First-principles data

* monoclinic Mg(ClO4)2·2H2O (No. 12): r2SCAN+rVV10 atomic volume 10.7 Å3/atom
* orthorhombic NaMnRhSe3 (No. 63): r2SCAN meta-GGA atomic volume 20.8 Å3/atom
* monoclinic Ni2B (No. 12): r2SCAN meta-GGA atomic volume 8.9 Å3/atom [expt.: Ni2B (I4/mcm): volume 8.82 Å³/atom (diffraction)]
* Co3Si (Pmmn): r2SCAN meta-GGA atomic volume 10.6 Å3/atom
* MgIrSb (Pnma): r2SCAN meta-GGA atomic volume 19.1 Å3/atom
* CoPt12In3 (P4/mmm): r2SCAN meta-GGA atomic volume 15.8 Å3/atom
* orthorhombic Ti12In3Sn (No. 47): r2SCAN meta-GGA atomic volume 18.4 Å3/atom
* orthorhombic Rb7H5S (No. 63): r2SCAN+rVV10 atomic volume 28.7 Å3/atom
* orthorhombic UAl (No. 51): r2SCAN meta-GGA atomic volume 18.4 Å3/atom
* Na3PaTi2Te6 (C2/m): r2SCAN+rVV10 atomic volume 28.1 Å3/atom
* orthorhombic ordered TlBr0.8Cl0.2 (No. 71): r2SCAN+rVV10 atomic volume 35.1 Å3/atom
* orthorhombic LaCo5Si3 (No. 63): r2SCAN meta-GGA atomic volume 14.1 Å3/atom
* trigonal Co4Ni7Cu (No. 164): r2SCAN meta-GGA atomic volume 10.6 Å3/atom
* monoclinic TlLuGeS3 (No. 11): r2SCAN+rVV10 atomic volume 25.4 Å3/atom
* triclinic Tl2AgLuCl6 (No. 2): r2SCAN+rVV10 atomic volume 27.3 Å3/atom
* monoclinic BaAu2As2 (No. 11): r2SCAN meta-GGA atomic volume 23.2 Å3/atom
* hexagonal TiNiAs (No. 189): r2SCAN meta-GGA atomic volume 13.7 Å3/atom
* hexagonal ScPtP (No. 189): r2SCAN meta-GGA atomic volume 15.9 Å3/atom
* monoclinic CaGdAl3O7 (No. 4): r2SCAN meta-GGA atomic volume 12.6 Å3/atom
* trigonal RbPaNb2O8 (No. 164): r2SCAN meta-GGA atomic volume 20.5 Å3/atom
* MgRh2ZnGa2 (P-3m1): r2SCAN meta-GGA atomic volume 14.4 Å3/atom
* trigonal Gd2GeI2 (No. 164): r2SCAN+rVV10 atomic volume 33.4 Å3/atom
* monoclinic Ti6VNi5 (No. 10): r2SCAN meta-GGA atomic volume 13.7 Å3/atom
* Ir3Te2Se4 (C2/m): r2SCAN meta-GGA atomic volume 20.8 Å3/atom